{"formula": "Co2CuTi3", "sg": "No. 123", "case": "shear strain of +1.5% between the [001] and [100] directions", "xc": "PBEsol", "electronic density of states near the Fermi level (within about 0.2 eV) [states/eV per atom]": 1.175, "elastic strain energy [meV/atom]": 0.552, "stress in shear [GPa]": 0.895}
{"formula": "Ga3Pt4Y2Zn", "sg": "No. 115", "xc": "LDA", "electronic density of states near the Fermi level (within about 0.2 eV) [states/eV per atom]": 0.432}
{"formula": "B4GaP5", "sg": "No. 160", "case": "-1% isotropic strain within the (0001) plane", "xc": "PBEsol", "electronic density of states near the Fermi level (within about 0.2 eV) [states/eV per atom]": 0.117, "elastic strain energy [meV/atom]": 2.636, "mean in-plane normal stress in the tension-positive convention [GPa]": -3.375}
{"formula": "CuIn4La2Pd3", "sg": "No. 115", "xc": "PBEsol+SOC", "electronic density of states near the Fermi level (within about 0.2 eV) [states/eV per atom]": 0.690}
{"formula": "AlOZr3", "sg": "No. 63", "case": "+1.5% isotropic strain within the (001) plane", "xc": "LDA", "electronic density of states near the Fermi level (within about 0.2 eV) [states/eV per atom]": 0.590}
{"formula": "Mn2Fe3Al4", "sg": "P-3m1", "case": "at 4 GPa", "xc": "PBEsol+SOC", "electronic density of states near the Fermi level (within about 0.2 eV) [states/eV per atom]": 0.860, "largest on-site spin moment [μB]": 1.631, "maximum absolute local orbital moment [μB]": 0.042}
{"formula": "CrZn3", "sg": "No. 139", "xc": "HISS", "electronic density of states near the Fermi level (within about 0.2 eV) [states/eV per atom]": 0.313, "spin polarization near the Fermi level [%]": -9.61, "largest on-site spin moment [μB]": 4.058}
{"formula": "CdRh7", "sg": "No. 225", "case": "in the Rh7In lattice", "xc": "r2SCAN", "electronic density of states near the Fermi level (within about 0.2 eV) [states/eV per atom]": 1.143}
{"formula": "C2GeSi", "sg": "No. 160", "case": "8 GPa", "xc": "rev-vdW-DF2", "electronic density of states near the Fermi level (within about 0.2 eV) [states/eV per atom]": 0.269}
{"formula": "Ru3Te2", "sg": "No. 155", "xc": "HSEsol", "electronic density of states near the Fermi level (within about 0.2 eV) [states/eV per atom]": 0.606}
{"formula": "NiPt2Si3", "sg": "No. 160", "case": "-3% isotropic strain within the (11-20) plane", "xc": "r2SCAN", "electronic density of states near the Fermi level (within about 0.2 eV) [states/eV per atom]": 0.414, "elastic strain energy [meV/atom]": 15.18, "mean in-plane normal stress in the tension-positive convention [GPa]": -5.140}
{"formula": "NiTa3W2", "sg": "No. 123", "xc": "PBEsol", "electronic density of states near the Fermi level (within about 0.2 eV) [states/eV per atom]": 0.935, "Voigt–Reuss–Hill shear modulus [GPa]": 86.92, "E_Hill [GPa]": 233.1, "ν_H": 0.341, "longitudinal sound speed in the polycrystalline material [km/s]": 4.598, "aggregate shear-wave velocity V_S [km/s]": 2.259}
{"formula": "ScLiAlSn", "sg": "Pmmm", "case": "on the lattice of ScAgAlSn", "xc": "r2SCAN", "electronic density of states near the Fermi level (within about 0.2 eV) [states/eV per atom]": 0.284, "Fermi velocity averaged over the Fermi surface [10⁵ m/s]": 6.939, "Voigt–Reuss–Hill shear modulus [GPa]": 49.91, "E_Hill [GPa]": 117.5, "ν_H": 0.178, "longitudinal sound speed in the polycrystalline material [km/s]": 5.486}
{"formula": "Cu2DySi2", "sg": "No. 139", "case": "uniaxially strained by +1% along [001]", "measured": "unstrained Cu2DySi2 (I4/mmm): ordered moment 8.2 μB (for Dy, neutron powder diffraction)", "xc": "PBEsol", "electronic density of states near the Fermi level (within about 0.2 eV) [states/eV per atom]": 1.598, "spin polarization near the Fermi level [%]": -83.47, "largest on-site spin moment [μB]": 4.653, "elastic strain energy [meV/atom]": 0.635, "uniaxial tensile stress (negative in compression) [GPa]": 1.655}
{"formula": "Ge2Sn3C3", "sg": "Pm", "xc": "LAK", "electronic density of states near the Fermi level (within about 0.2 eV) [states/eV per atom]": 0.032}
{"formula": "MgN5Zr4", "sg": "No. 87", "xc": "optB88-vdW", "electronic density of states near the Fermi level (within about 0.2 eV) [states/eV per atom]": 0.228}
{"formula": "HfNbO6Pb2", "sg": "No. 123", "xc": "PBEsol", "remark": "doubtful", "electronic density of states near the Fermi level (within about 0.2 eV) [states/eV per atom]": 0.403}
{"formula": "Co2FeMnNi4", "sg": "No. 25", "case": "-1.5% isotropic strain within the (001) plane", "xc": "PBEsol", "electronic density of states near the Fermi level (within about 0.2 eV) [states/eV per atom]": 1.035, "spin polarization near the Fermi level [%]": -6.23, "largest on-site spin moment [μB]": 2.957, "elastic strain energy [meV/atom]": 4.028, "mean in-plane normal stress in the tension-positive convention [GPa]": -4.242}
{"formula": "Mn4NiPd4", "sg": "No. 139", "xc": "r2SCAN", "electronic density of states near the Fermi level (within about 0.2 eV) [states/eV per atom]": 0.550, "spin polarization near the Fermi level [%]": -49.80, "largest on-site spin moment [μB]": 3.889}
{"formula": "RuPt3Al4", "sg": "P4/mmm", "xc": "r2SCAN", "electronic density of states near the Fermi level (within about 0.2 eV) [states/eV per atom]": 0.255, "Voigt–Reuss–Hill shear modulus [GPa]": 77.01, "E_Hill [GPa]": 206.0, "C11 [GPa]": 318.1, "C12 [GPa]": 134.4, "C13 [GPa]": 189.9}
{"formula": "L12 CoPt3", "case": "uniaxially strained by -0.5% along [001]", "measured": "unstrained CoPt3 (L1_2 ordered, Pm-3m): ordered moment 1.64 μB (for Co, bulk, chemically ordered, polarized neutron scattering)", "xc": "LDA (VWN)", "electronic density of states near the Fermi level (within about 0.2 eV) [states/eV per atom]": 1.381, "Fermi velocity averaged over the Fermi surface [10⁵ m/s]": 3.381, "spin polarization near the Fermi level [%]": -39.60, "largest on-site spin moment [μB]": 1.865}
{"formula": "P4Te3", "sg": "R-3m", "xc": "r2SCAN+rVV10", "electronic density of states near the Fermi level (within about 0.2 eV) [states/eV per atom]": 0.150}
{"formula": "LaSb2", "sg": "Cmmm", "case": "on the lattice of LaBi2", "xc": "r2SCAN-L", "electronic density of states near the Fermi level (within about 0.2 eV) [states/eV per atom]": 0.455}
{"formula": "Mo3Ti", "sg": "No. 225", "case": "+2% isotropic strain within the (111) plane", "xc": "r2SCAN+rVV10", "electronic density of states near the Fermi level (within about 0.2 eV) [states/eV per atom]": 0.789, "Fermi velocity averaged over the Fermi surface [10⁵ m/s]": 5.619}